Computed values

titanium(IV) oxide in P3$_2$21, no. 154 (biaxial ε$_∥$ = -1.6%, (0001) plane) was studied in rev-vdW-DF2 (remark: without LO-TO splitting), where its highest zone-center phonon frequency equals 934 cm⁻¹. Experimentally, unstrained TiO2 (rutile, P42/mnm) has a highest zone-centre phonon of 826 cm⁻¹ (Raman).

Within GGA-PBEsol, ordered Mg$_{0.5}$Zn$_{0.5}$O in Cm, no. 8 (Cm site ordering, fraction of unlike pairs = 56%) is found to have a computed band gap of 1.88 eV. In experiments on Mg0.5Zn0.5O (alloy, P63mc), the band gap is 4.5 eV (film).

cadmium pyrovanadate in C2/m, no. 12 (biaxial ε$_∥$ = -3.6%, (001) plane) was studied in r²SCAN, where its longest distance from O to its first shell of neighbours equals 1.755 Å and its strain normal to the (001) plane equals 4.494 %.

Within r²SCAN, manganese monoarsenide in P6$_3$/mmc, no. 194 (hexagonal wurtzite as starting point) (remark: not the ground state; doubtful: the reference from which the result counts may be unsound) is found to have an energy relative to the Pnma structure of 137.4 meV/atom.

In$_6$P$_5$As in C222, no. 21 (+3% (001) biaxial strain, out-of-plane dimension fixed) was studied in GGA-PBEsol, where its mean distance to the nearest neighbour equals 2.603 Å, its shortest distance from In to its first shell of neighbours equals 2.596 Å and its longest distance from In to its first shell of neighbours equals 2.664 Å.

Pb$_5$SnSi$_2$ in P3m1, no. 156 was studied in PET-OMat-S (machine-learned potential) (remark: without LO-TO splitting), where its highest zone-center phonon frequency equals 405 cm⁻¹.

Within GGA-PBE, Ga2Al3AsSb4 in Imm2 is found to have a computed band gap of 0.43 eV.

Within PET-OMat-S (machine-learned potential), In$_8$Ag$_3$Ni in C2, no. 5 (+0.5% [001] uniaxial strain) is found to have a volume of 22.2 Å³ per atom.

Within GGA-PBE, Pb3Zr2TiO9 in Cm (+1.5% uniaxial strain along [001]) is found to have a longest distance from Zr to its first shell of neighbours of 2.293 Å and a mean transverse strain of -0.428 %.

molybdenum in Im-3m, no. 229 was studied in GGA-PBE, where its bulk modulus equals 258 GPa. As measured, it has a bulk modulus of 273 GPa (bcc).

Within SevenNet-0 (machine-learned potential), CuZn3Sn2 in Pmm2 (+1.5% biaxial strain in the (100) plane) is found to have an energy relative to the unstrained cell of 1.121 meV/atom and a mean in-plane stress, positive in tension of 0.617 GPa.

EuPb3 in Pm-3m was studied in GGA-PBEsol (remark: not the ground state), where its formation energy equals -0.45 eV per atom. In experiments on it, the formation enthalpy is -41.94 kcal/mol (AuCu3 type, 298 K, DTA).

Within GGA-PBEsol, GeSiO4 in Fmmm is found to have a formation energy of -2.11 eV per atom.

Within GGA-PBE, AlScAs$_2$ in P4/mmm, no. 123 (remark: doubtful) is found to have a density of states within about 0.2 eV of the Fermi level of 0.238 states/eV per atom.

ZrW$_3$S$_6$Se$_2$ in Imm2, no. 44 was studied in rev-vdW-DF2, where its density of states within about 0.4 eV of the Fermi level equals 0.313 states/eV per atom.

SnSi$_5$Ge$_6$ in C2, no. 5 (biaxial ε$_∥$ = +2%, (010) plane) was studied in HSE06@PBE, where its computed band gap equals 0.64 eV.

Within r²SCAN, PdAu2In3 in R3m is found to have a formation energy of -0.27 eV per atom.

Hg7SeSTe5 in Cm was studied in LDA, where its shortest distance from Te to its first shell of neighbours equals 2.762 Å and its longest distance from Te to its first shell of neighbours equals 2.803 Å.

Al$_3$Ga$_4$N$_4$Sb$_3$ in Cm, no. 8 was studied in MACE-MPA-0 (machine-learned potential) (remark: doubtful: it relaxed to a cell whose proportions differ from the given one's by over 8%), where its formation energy equals -0.28 eV per atom.

Within r²SCAN, ordered Sn$_{0.625}$Ge$_{0.375}$ in Cm, no. 8 is found to have a mean distance from the Ge site to its 4 nearest neighbours of 2.676 Å.

Within r²SCAN, TiNb2TaC4 in P2/m (+2.4% uniaxial strain along [010]) is found to have a longest distance from Ti to its first shell of neighbours of 2.224 Å and a mean transverse strain of -0.527 %.

La2AuGe3Si3 in Amm2 was studied in GGA-PBEsol, where its density of states within about 0.2 eV of the Fermi level equals 0.274 states/eV per atom.

Within GGA-PBEsol, gamma-trigermanium tetranitride in Fd-3m, no. 227 (6 GPa) is found to have a lattice constant a of 8.164 Å, a density of 6.689 g/cm³, a mean distance to the nearest neighbour of 1.907 Å and a mean distance from the Ge site to its first shell of neighbours of 1.954 Å. As measured, Ge3N4 (γ, spinel, Fd-3m) at ambient pressure has a = 8.213 Å and a density of 6.57 g/cm³.

WReTiNbS$_8$ in Pmm2, no. 25 was studied in GFN1-xTB (tight binding) (remark: doubtful: it relaxed to a cell whose proportions differ from the given one's by over 8%), where its density of states within about 0.4 eV of the Fermi level equals 0.582 states/eV per atom.